First-principles data

Measurements on Al2SiO5 (Pnma) find a volume of 10.38 Å³/atom (298 K, diffraction).
Task: estimate the PBE+D4 result for sillimanite (Al2SiO5).
Answer: volume 10.5 A^3/atom

Task: estimate the GGA-PBEsol result for Ru2Ni2Cu (space group C2/m) (-2.4% biaxial strain in the (100) plane).
Answer: volume 11.6 A^3/atom

Experiment gives unstrained CsPbBr3 (Pnma) a volume of 39.66 Å³/atom (293 K, diffraction).
Q: What does r²SCAN give for orthorhombic CsPbBr3 (+1% uniaxial strain along [100])?
A: The volume is 38.6 A^3/atom.

Q: What does r²SCAN give for PdSb4 (space group Ccce)?
A: The volume is 25.3 A^3/atom.

Q: What does SevenNet-0 (machine-learned potential) give for BaSr2Ti3O9 (space group P-3m1)?
A: The volume is 12.6 A^3/atom.

Q: What does PET-OMat-S (machine-learned potential) give for HfCrN2 (space group P4/mmm)?
A: The volume is 10.6 A^3/atom.

Q: What does GGA-PBEsol give for Ge7C (space group P3m1) (+1.6% biaxial strain in the (0001) plane)?
A: The volume is 20.7 A^3/atom.

Task: estimate the CHGNet 0.3.0 (machine-learned potential) result for ZrSnSi2O8 (space group Immm) (-1.5% biaxial strain in the (001) plane).
Answer: volume 10.1 A^3/atom

Task: estimate the GGA-PBEsol result for V3RuCN3 (space group P3m1).
Answer: volume 8.8 A^3/atom

In experiments on unstrained YFeO3 (Pnma), the volume is 11.19 Å³/atom (diffraction).
Task: estimate the r²SCAN result for hexagonal YFeO3 (space group P6_3/mmc) (+1.5% biaxial strain in the (0001) plane) (remark: not the ground state).
Answer: volume 12.8 A^3/atom

Task: estimate the LDA result for ordered Hg0.4Zn0.6Se0.2Te0.8 (space group Imm2) (+3% biaxial strain in the (001) plane).
Answer: volume 28.9 A^3/atom

Task: estimate the SevenNet-l3i5+D3(BJ) (machine-learned potential) result for ordered AlTe0.25Se0.5S0.25 (space group P3m1).
Answer: volume 26.0 A^3/atom

Task: estimate the RPBE result for ZrW (space group Cmmm).
Answer: volume 18.9 A^3/atom

Q: What does GGA-PBE give for ZrSiC2 (space group P3m1)?
A: The volume is 13.5 A^3/atom.

Q: What does vdW-DF give for AlBN2 (space group P-6m2)?
A: The volume is 12.2 A^3/atom.

Task: estimate the GGA-PBEsol result for BaPbHf2O6 (space group P4/mmm).
Answer: volume 14.1 A^3/atom

Task: estimate the LDA result for BiGaSe2Te (space group R3m).
Answer: volume 25.9 A^3/atom

Q: What does GGA-PBE give for ordered Zr0.5Ti0.5Ge (space group P4/mmm)?
A: The volume is 19.2 A^3/atom.

Q: What does GGA-PBE give for Hf3TaC4 (space group R-3m)?
A: The volume is 12.2 A^3/atom.

Task: estimate the PET-OMat-S (machine-learned potential) result for Co2AgPd (space group P2/m) (-0.5% uniaxial strain along [001]).
Answer: volume 13.9 A^3/atom

Task: estimate the GGA-PBE result for GaAl2N3 (space group P3m1) (+1% uniaxial strain along [0001]).
Answer: volume 11.3 A^3/atom

Measurements on SrRuO3 (Pnma) at ambient pressure find a volume of 12.08 Å³/atom (diffraction).
Task: estimate the GGA-PBE result for cubic SrRuO3 (space group Pm-3m) (at 2.5 GPa).
Answer: volume 12.3 A^3/atom

Task: estimate the GGA-PBE result for HfZrO4 (space group P-4m2) (-1.6% biaxial strain in the (001) plane).
Answer: volume 11.0 A^3/atom

Task: estimate the MACE-MPA-0 (machine-learned potential) result for NdNiAuSi3 (space group P-6m2).
Answer: volume 17.1 A^3/atom